According to DFT (PBEsol), AlSnO<sub>3</sub> (P-31m, No. 162) (in the unit cell of AlGeO<sub>3</sub>) (remark: without LO-TO splitting) has a highest phonon wavenumber at q = 0 (without LO–TO splitting) of 842 cm-1. At the PET-OMAD-S (machine-learned potential) level, ZnInGe (P4/nmm, No. 129) (remark: without LO-TO splitting) shows a highest phonon wavenumber at q = 0 (without LO–TO splitting) of 162 cm-1. According to BEEF-vdW, Ti<sub>3</sub>Au (P4/mmm, No. 123) (ε<sub>biax</sub> = -1% in the (001) plane) (remark: without LO-TO splitting) has a highest phonon wavenumber at q = 0 (without LO–TO splitting) of 273 cm-1. At the HSE06+D3(BJ) level, Na<sub>2</sub>PtI<sub>6</sub> (R-3, No. 148) (+1.5% uniaxial strain parallel to [11-20]) (remark: without LO-TO splitting) shows a highest phonon wavenumber at q = 0 (without LO–TO splitting) of 190 cm-1. According to MACE-MPA-0 (machine-learned potential), NiAg4Sn (C2/m) (on the lattice of PdAg4Sn) (remark: without LO-TO splitting) has a highest phonon wavenumber at q = 0 (without LO–TO splitting) of 146 cm-1. At the MACE-MPA-0 (machine-learned potential) level, In<sub>6</sub>AlP<sub>6</sub>Sb (R3m, No. 160) (remark: without LO-TO splitting) shows a highest phonon wavenumber at q = 0 (without LO–TO splitting) of 406 cm-1. At the HSEsol level, AlSb (P6<sub>3</sub>/mmc, No. 194) (ε<sub>biax</sub> = +2% in the (0001) plane) (remark: without LO-TO splitting) shows a highest phonon wavenumber at q = 0 (without LO–TO splitting) of 323 cm-1. Experimentally, unstrained AlSb (F-43m) has a highest zone-centre phonon of 319 cm⁻¹ (infrared reststrahlen reflectivity). According to DFT (PBEsol), VWMo<sub>2</sub>Si<sub>8</sub> (P4/mmm, No. 123) (remark: without LO-TO splitting) has a highest phonon wavenumber at q = 0 (without LO–TO splitting) of 439 cm-1. According to SevenNet-0 (machine-learned potential), ZnMn<sub>3</sub>Te<sub>4</sub> (R3m, No. 160) (remark: not the ground state; without LO-TO splitting) has a highest phonon wavenumber at q = 0 (without LO–TO splitting) of 173 cm-1. According to PET-OMAD-S (machine-learned potential), MgHgGe2As4 (I-4) (+1.2% uniaxial strain along [001]) (remark: without LO-TO splitting) has a highest phonon wavenumber at q = 0 (without LO–TO splitting) of 287 cm-1. At the r2SCAN meta-GGA level, NiCu<sub>3</sub>Al<sub>2</sub> (Cmmm, No. 65) (remark: without LO-TO splitting) shows a highest phonon wavenumber at q = 0 (without LO–TO splitting) of 336 cm-1. According to DFT (PBEsol), Mg2SiGeO6 (C2/m) (remark: without LO-TO splitting) has a highest phonon wavenumber at q = 0 (without LO–TO splitting) of 766 cm-1. At the PET-MAD-S 1.6 (machine-learned potential) level, SrCuSi (I41md) (remark: without LO-TO splitting) shows a highest phonon wavenumber at q = 0 (without LO–TO splitting) of 272 cm-1. According to GFN1-xTB (tight binding), Pb<sub>3</sub>SnSe<sub>3</sub>Te (R3m, No. 160) (remark: without LO-TO splitting) has a highest phonon wavenumber at q = 0 (without LO–TO splitting) of 198 cm-1. According to DFT (PBEsol), ZnCd<sub>5</sub>Se<sub>2</sub>Te<sub>4</sub> (P3m1, No. 156) (remark: without LO-TO splitting) has a highest phonon wavenumber at q = 0 (without LO–TO splitting) of 189 cm-1. At the PET-OMat-S (machine-learned potential) level, Si (Ia-3, No. 206) (ε<sub>biax</sub> = +1% in the (110) plane) (remark: without LO-TO splitting) shows a highest phonon wavenumber at q = 0 (without LO–TO splitting) of 443 cm-1. Experiment gives unstrained Si (Fd-3m) a highest zone-centre phonon of 520 cm⁻¹ (Raman scattering).